Calculated properties

Crystal  Space group  Theory  Remark  Result  lab value
tetragonal Sc4LiSe5  I4/m, no. 87  r2SCAN+rVV10  -  net moment 0.0 μB/atom  -
rhombohedral InBi2LiTe4  R-3m, no. 166  HSE06  -  calculated band gap 0.5 eV  -
CeNi4Ga  Cmmm  PBEsol  -  phonon-limited resistivity at 300 K 29 μΩ cm  -
orthorhombic ICl (iodine chloride)  Cmcm, no. 63  rev-vdW-DF2  -  density 3.99 g/cm³; energy above competing phases 16 meV/atom  ICl (P21/c): density = 3.85 g/cm³ (298 K)
hexagonal PI3 (phosphorus triiodide)  P63, no. 173  r2SCAN+rVV10  without LO-TO splitting  top optical phonon 302 cm-1  -
trigonal Ac2O2CN2  P-3m1, no. 164  r2SCAN+rVV10  -  net moment 0.0 μB/atom  -
orthorhombic LaB2N2  Cmmm, no. 65  r²SCAN  -  volume 11 Å³/atom  -
trigonal Nb2NaTe4  P3m1, no. 156  r2SCAN, for the best-conducting or the mean polarisation  -  energy of the lowest plasmon for the best-conducting or the mean polarisation 0.60 eV  -
NaPd2  Fd-3m  PBEsol  -  phonon-limited resistivity at 300 K along the best direction 9.73 μΩ cm; ratio of the highest to the lowest resistivity by direction 1.00; phonon-limited resistivity at 77 K by Ziman's formula 1.76 μΩ cm; rise of the phonon-limited resistivity with temperature at 300 K 0.35 % per K; Drude lifetime of the electrons at 300 K 20.1 fs; plasma energy in PBEsol 5.00 eV  -
Cu3Cd4Ga  I4/mcm  r²SCAN  -  volume 17 Å³/atom  -
rhombohedral Y2S3 (yttrium(III) sulfide)  R-3c, no. 167  r2SCAN, at 300 K with vibrations  -  volume at 300 K with vibrations by r2SCAN 25.59 Å³ per atom  Y2S3 (P21/m): volume = 23.57 Å³/atom (293 K, diffraction)
orthorhombic MoZnTeO6  P21212, no. 18  r2SCAN+D4  -  static permittivity 16  -